Simulation summary

Au1 Cu1 Mg1 Pd1 (space group Pmmm, #47) by PET-OMAD-S (machine-learned potential) -> volume 14.7 Å³ per atom
Hf2 Sn1 (space group I4/mmm, #139) by DFT (PBEsol) -> volume 21.1 Å³ per atom
Ag2 Be1 Se4 Ti1 (space group I$\bar{4}$, #82) by DFT (r2SCAN) -> volume 23.3 Å³ per atom
AlB2-type ZrB2 (space group P6/mmm) by hybrid DFT (HSE06) -> volume 10.2 Å³ per atom [experiment: volume = 10.18 Å³/atom (diffraction)]